DFT results

RuCoSi2Sb2 in R3m; DFT (PBEsol); V/N: 17 Å³/atom
Ag in Im-3m; DFT (PBE); V/N: 18 Å³/atom; vs experiment: Ag (Fm-3m): volume 17.05 Å³/atom (293 K, diffraction)
rhombohedral NaICl₂ in R-3m; DFT (PBEsol); V/N: 29 Å³/atom
2H graphite (C), under biaxial strain of +1% in the (0001) plane; rVV10; V/N: 9 Å³/atom; vs experiment: unstrained C (P63/mmc): volume 8.82 Å³/atom (diffraction)